Task: estimate the DFT (LDA) result for the cadmium tin sulfide CdSnS$_{2}$ in P4mm (at 2 GPa) (remark: doubtful).
Answer: electronic density of states near the Fermi level (within about 0.2 eV) 0.240 states/eV per atom

Q: What does AM05 give for intermetallic Ru$_{9}$Rh in P$\bar{6}$m2?
A: The electronic density of states near the Fermi level (within about 0.2 eV) is 0.848 states/eV per atom.

Task: estimate the DFT (LDA) result for AgGaOTe in R3m (at 2 GPa).
Answer: electronic density of states near the Fermi level (within about 0.2 eV) 0.311 states/eV per atom

Q: What does WC give for intermetallic NbAl$_{2}$ in P6/mmm?
A: The electronic density of states near the Fermi level (within about 0.2 eV) is 0.581 states/eV per atom and the mean Fermi velocity ⟨v$_{F}$⟩ is 4.255 10⁵ m/s.

Q: What does DFT (PBE) give for intermetallic AgCuAl$_{2}$ in Pmm2 (+4.5% uniaxial strain along [001])?
A: The electronic density of states near the Fermi level (within about 0.2 eV) is 0.277 states/eV per atom, the mean Fermi velocity ⟨v$_{F}$⟩ is 8.504 10⁵ m/s, the E$_{strain}$ is 6.934 meV/atom and the σ$_{uniaxial}$ (tensile > 0) is 2.760 GPa.

Task: estimate the DFT (PBEsol) result for Ta$_{2}$W$_{2}$CN$_{3}$ in Imm2 (-1.2% uniaxial strain along [100]).
Answer: electronic density of states near the Fermi level (within about 0.2 eV) 0.267 states/eV per atom, E$_{strain}$ 3.002 meV/atom and σ$_{uniaxial}$ (tensile > 0) -7.498 GPa

Q: What does LDA (VWN) give for the zinc bismuth bromide Zn$_{2}$BiBr in P3m1?
A: The electronic density of states near the Fermi level (within about 0.2 eV) is 0.183 states/eV per atom and the mean Fermi velocity ⟨v$_{F}$⟩ is 4.306 10⁵ m/s.

Q: What does WC give for TiHfSiN in R3m?
A: The electronic density of states near the Fermi level (within about 0.2 eV) is 0.549 states/eV per atom and the mean Fermi velocity ⟨v$_{F}$⟩ is 4.676 10⁵ m/s.

Q: What does DFT (PBE) give for the palladium indium antimonide Pd$_{2}$InSb in Pmma (+1% biaxial strain in the (010) plane)?
A: The electronic density of states near the Fermi level (within about 0.2 eV) is 0.481 states/eV per atom, the E$_{strain}$ is 1.526 meV/atom and the mean biaxial stress (tension positive) is 1.028 GPa.

Q: What does DFT (PBEsol) give for the mercury copper oxide HgCuO in Cmme?
A: The electronic density of states near the Fermi level (within about 0.2 eV) is 0.370 states/eV per atom.

Q: What does DFT (r2SCAN) give for TiSeS in P3m1 (remark: doubtful)?
A: The electronic density of states near the Fermi level (within about 0.2 eV) is 0.137 states/eV per atom.

Task: estimate the DFT (PBEsol) result for intermetallic MnCoPdPt in Pmm2 (remark: not the ground state).
Answer: electronic density of states near the Fermi level (within about 0.2 eV) 0.871 states/eV per atom, mean Fermi velocity ⟨v$_{F}$⟩ 2.906 10⁵ m/s, electron spin polarization in an energy window around E$_{F}$ -43.81 % and maximum spin magnetic moment on a single atom 3.575 μB

Q: What does DFT (PBE) give for ordered Hf$_{0.5}$Ti$_{0.5}$N in P4/mmm?
A: The electronic density of states near the Fermi level (within about 0.2 eV) is 0.396 states/eV per atom and the mean Fermi velocity ⟨v$_{F}$⟩ is 7.590 10⁵ m/s.

Q: What does DFT (PBE) give for intermetallic BaMg$_{2}$Al$_{2}$ in Cm?
A: The electronic density of states near the Fermi level (within about 0.2 eV) is 0.527 states/eV per atom.

Task: estimate the WC result for ordered Hf$_{0.5}$Zr$_{0.5}$Si in P2$_{1}$/m (+0.5% biaxial strain in the (001) plane).
Answer: electronic density of states near the Fermi level (within about 0.2 eV) 0.236 states/eV per atom, E$_{strain}$ 0.764 meV/atom and mean biaxial stress (tension positive) 1.430 GPa

Q: What does DFT (PBE) give for intermetallic IrCu$_{5}$ in C2/m (on the lattice of NiCu5)?
A: The electronic density of states near the Fermi level (within about 0.2 eV) is 0.530 states/eV per atom.

Task: estimate the DFT (LDA) result for TaTiCSi in R3m.
Answer: electronic density of states near the Fermi level (within about 0.2 eV) 0.579 states/eV per atom

Task: estimate the DFT (r2SCAN) result for the platinum nickel germanide PtNiGe$_{2}$ in Pmn2$_{1}$.
Answer: electronic density of states near the Fermi level (within about 0.2 eV) 0.291 states/eV per atom

Q: What does DFT (LDA) give for the iron cobalt silicide Fe$_{3}$Co$_{3}$Si$_{2}$ in R3m (-0.5% biaxial strain in the (0001) plane)?
A: The electronic density of states near the Fermi level (within about 0.2 eV) is 0.816 states/eV per atom, the electron spin polarization in an energy window around E$_{F}$ is -36.62 %, the maximum spin magnetic moment on a single atom is 2.472 μB, the E$_{strain}$ is 0.902 meV/atom and the mean biaxial stress (tension positive) is -2.631 GPa.

Task: estimate the optB88-vdW result for intermetallic Pt$_{2}$BeGa in Fm$\bar{3}$m.
Answer: electronic density of states near the Fermi level (within about 0.2 eV) 0.450 states/eV per atom and mean Fermi velocity ⟨v$_{F}$⟩ 7.560 10⁵ m/s

Q: What does PBE+D3(BJ) give for moncheite (PtTe$_{2}$) (at 1.5 GPa)?
A: The electronic density of states near the Fermi level (within about 0.2 eV) is 0.416 states/eV per atom, the direction-averaged ω$_{p}$ is 5.170 eV, the free-carrier plasma energy in the ab plane is 5.429 eV, the intraband plasma frequency ω$_{p}$ (E ∥ c) is 4.606 eV, the direction-averaged resistivity scaling figure of merit (ρ$_{0λ}$) is 14.85 10⁻¹⁶ Ω m² and the ρλ perpendicular to the c-axis is 13.79 10⁻¹⁶ Ω m².
Experimentally, PtTe2 (P-3m1) has a plasma energy of 3.43 eV (in the basal plane, at 10 K, from infrared reflectivity, on a single crystal). Experimentally, PtTe2 (P-3m1) at ambient pressure has a plasma energy of 3.43 eV (in the basal plane, 10 K, Drude-Lorentz fit to infrared conductivity).

Q: What does AM05 give for Ni2AuAg in P2/m?
A: The electronic density of states near the Fermi level (within about 0.2 eV) is 1.109 states/eV per atom, the mean Fermi velocity ⟨v$_{F}$⟩ is 2.695 10⁵ m/s, the electron spin polarization in an energy window around E$_{F}$ is -59.61 % and the maximum spin magnetic moment on a single atom is 0.383 μB.

Task: estimate the DFT (PBEsol) result for Pt2Ir2SiGe3 in Pm (on the lattice of Pt2Ni2SiGe3).
Answer: electronic density of states near the Fermi level (within about 0.2 eV) 0.144 states/eV per atom

Q: What does DFT (PBE) give for intermetallic BaAl$_{4}$ in I4/mmm (+1.5% biaxial strain in the (001) plane)?
A: The electronic density of states near the Fermi level (within about 0.2 eV) is 0.277 states/eV per atom, the E$_{strain}$ is 3.199 meV/atom and the mean biaxial stress (tension positive) is 1.375 GPa.

Q: What does DFT (r2SCAN) give for the copper sulfide CuS in P4$_{2}$/mmc (+1.6% uniaxial strain along [100])?
A: The electronic density of states near the Fermi level (within about 0.2 eV) is 0.379 states/eV per atom and the mean Fermi velocity ⟨v$_{F}$⟩ is 6.407 10⁵ m/s.

Task: estimate the DFT (PBE) result for the aluminum antimonide AlSb in P4/mmm.
Answer: electronic density of states near the Fermi level (within about 0.2 eV) 0.530 states/eV per atom and mean Fermi velocity ⟨v$_{F}$⟩ 12.97 10⁵ m/s

Task: estimate the DFT (PBE) result for the zirconium hydride Zr$_{4}$H$_{5}$ in P$\bar{4}$2m.
Answer: electronic density of states near the Fermi level (within about 0.2 eV) 0.484 states/eV per atom

Task: estimate the DFT (r2SCAN) result for TaNb2Ru3 in P4/mmm (-1.2% biaxial strain in the (100) plane).
Answer: electronic density of states near the Fermi level (within about 0.2 eV) 0.964 states/eV per atom

Q: What does rSCAN give for the sodium germanide NaGe$_{3}$ in Pm$\bar{3}$m (remark: doubtful: the k-mesh, or the interpolation on it, may be too coarse)?
A: The electronic density of states near the Fermi level (within about 0.2 eV) is 0.371 states/eV per atom.

Q: What does DFT (PBEsol) give for the chromium titanium hafnium nitride CrTiHfN$_{3}$ in P3m1 (+2% biaxial strain in the (0001) plane, other dimensions held)?
A: The electronic density of states near the Fermi level (within about 0.2 eV) is 0.438 states/eV per atom, the electron spin polarization in an energy window around E$_{F}$ is 11.77 % and the maximum spin magnetic moment on a single atom is 2.504 μB.

Task: estimate the DFT (r2SCAN) result for TaW4CN4 in P-6m2 (+2% biaxial strain in the (0001) plane) (remark: doubtful: the k-mesh, or the interpolation on it, may be too coarse).
Answer: electronic density of states near the Fermi level (within about 0.2 eV) 0.390 states/eV per atom

Task: estimate the DFT (PBE) result for intermetallic MgAg$_{2}$ in C2/c.
Answer: electronic density of states near the Fermi level (within about 0.2 eV) 0.271 states/eV per atom and total-energy difference E − E_C2/m -49.98 meV/atom